Simulation summary

At the HSE06 level, LaCdAsO (P4/nmm) shows a computed band gap of 1.83 eV.

According to GLLB-SC, cubic perovskite CsHgF3 ((111) plane strained biaxially by -1.2%) has a computed band gap of 2.59 eV.

In the lab, unstrained RhPdO2 (R-3m) shows a band gap of 0 eV (metallic, no gap). At the PBEsol+DMFT level, RhPdO2 (R-3m) (-2% uniaxial strain along [11-20]) shows a computed band gap of 0.00 eV.

At the r2SCAN level, RuPd (R-3m) shows a computed band gap of 0.00 eV.

According to r2SCAN+rVV10, MgCdZnSe3 (P1) has a computed band gap of 1.97 eV.

At the TPSSh level, ordered Ba0.25Ca0.75Se (Pm-3m) shows a computed band gap of 2.66 eV.

According to rSCAN, ordered In0.5Al0.5P0.25As0.75 (P3m1) has a computed band gap of 1.22 eV.

At the HSE12s+SOC level, CoNiCuSn2 (P3m1) (remark: doubtful: the cell isn't fully relaxed) shows a computed band gap of 0.00 eV.

At the r2SCAN+SOC level, InCdBiBr4Cl2 (C2) shows a computed band gap of 1.82 eV.

According to LDA, TiPtS3Te (P3m1) (at the lattice parameters of ZrPtS3Te) has a computed band gap of 0.00 eV.

At the LAK level, Sc3Ir2Ga (P4/mmm) shows a computed band gap of 0.00 eV.

According to HSE06, YNiSi (P4/nmm) has a computed band gap of 0.00 eV.

According to LDA, InGaAlN3 (P3m1) (at 10 GPa) has a computed band gap of 1.08 eV.

According to vdW-DF2, La3YAs4 (Cmmm) (remark: doubtful: so small a gap may close between the k-points) has a computed band gap of 0.02 eV.

At the HSE06 level, ZnInGaTe2S2 (P1) shows a computed band gap of 1.95 eV.

At the HSE06 level, κ-Co3AlC shows a computed band gap of 0.00 eV.

According to HLE17, Ti4GaSn (P-6m2) has a computed band gap of 0.00 eV.

At the HSE06 level, WZr4TiN6 (P4mm) (at the lattice parameters of HfZr4TiN6) shows a computed band gap of 0.00 eV.

According to PBEsol+DMFT, YCrF6 (R-3) has a computed band gap of 4.44 eV.

At the PBE0 level, Cd5HgSe2Te4 (C2) shows a computed band gap of 1.69 eV.

According to HSE06, AlCo3Ge2 (P6/mmm) has a computed band gap of 0.00 eV.

At the sX-LDA level, Mg2ZnCd3Se4Te2 (P1) shows a computed band gap of 1.74 eV.

At the HSE06 level, Ca2YS3 (P-3m1) shows a computed band gap of 0.00 eV.

According to HSE06@PBE, ordered CdTe0.5Se0.5 (P-4m2) has a computed band gap of 1.22 eV.